DFT results

Compound  Symmetry  Case  Functional  Remark  Average volume per atom [Å3/atom]  expt.
KBaSb  P-62m  -  N12  -  40.2  -
Li2AgCl  #63  -  PBEsol  -  17.2  -
Pt6AgAu  #123  +1.5% biaxial strain parallel to (001)  r2SCAN  -  15.9  -
PdPb4  #68  -  MS-PBEl  -  27.4  -
Hf2Ti4NiSb  #6  -1.6% biaxial strain parallel to (100)  HSE12s  -  17.3  -
TaMo2W3Al2  #5  -  r2SCAN  -  15.6  -
CdAg3  #194  -  vdW-DF2  -  21.0  -
r-TiAl2  -  +1% biaxial strain parallel to (001)  PET-OMAD-S (machine-learned potential)  -  15.8  unstrained TiAl2 (Cmmm): volume = 16.09 Å³/atom (diffraction)
K2PdS2  #36  -  PET-OMAD-S (machine-learned potential)  -  24.3  -
Pt2Se3  Cmcm  -  rev-vdW-DF2  -  23.4  -
Co2PtAl4  #12  R-3m ordering, 100% unlike pairs  r2SCAN  -  13.4  -
HfZrPt2Pd4  #123  -  PBEsol  -  15.6  -
β-GaSe  #194  [0001] axis strained uniaxially by -1%  r2SCAN+D3(BJ)  -  24.3  unstrained GaSe (P63/mmc): volume = 24.13 Å³/atom (diffraction)
Pt2Ni  #164  -  PET-OMat-S (machine-learned potential)  -  14.2  -
TaCu3  Fm-3m  -  TM  -  12.9  -
UCo4Sn  #216  -  optB88-vdW  -  14.0  -
NbW2Pt2Al4  C222  -  PBEsol  -  15.4  -
Zr6GeSb  Pm-3  -  MACE-MPA-0 (machine-learned potential)  -  20.8  -
Ge8SiC7  P3m1  -  rev-vdW-DF2  -  13.8  -
Mg4Hg3S6Se  #160  -  SevenNet-0 (machine-learned potential)  -  25.3  -
Li2MnCl4  #121  +1.6% biaxial strain parallel to (001)  MACE-MPA-0 (machine-learned potential)  -  26.1  -
Mg4PdCu2  #166  -  PBEsol  -  17.0  -
In3BN4  #44  -  PET-MAD-S 1.6 (machine-learned potential)  -  13.3  -
In2TeSe  P3m1  -  HSE06+D3  -  33.3  -
CsMg3ZnPAs2  #25  -1.5% biaxial strain parallel to (010)  MACE-MPA-0+D3(BJ) (machine-learned potential)  -  23.6  -
FeIr2Zn  R-3m  spins parallel  PBEsol  -  13.3  -
NbAs2  C2/m  -1% biaxial strain in the (100) plane  SevenNet-l3i5+D3(BJ) (machine-learned potential)  -  17.6  unstrained NbAs2 (C2/m): volume = 18.01 Å³/atom (295 K, diffraction)
TaNbW6  P4/mmm  +3% biaxial strain in the (001) plane  PET-MAD-S 1.6 (machine-learned potential)  -  17.0  -
InSiTe3  #162  -  vdW-DF2  -  35.9  -
AuGaBrI3  P1  -  r2SCAN+D3(BJ)  doubtful: this method may have relaxed the cell to another structure than the given one  38.1  -
Au2CdSnS4  #31  -  r2SCAN  -  24.9  -
CuAgGeS3  #8  -  PBEsol  -  19.7  -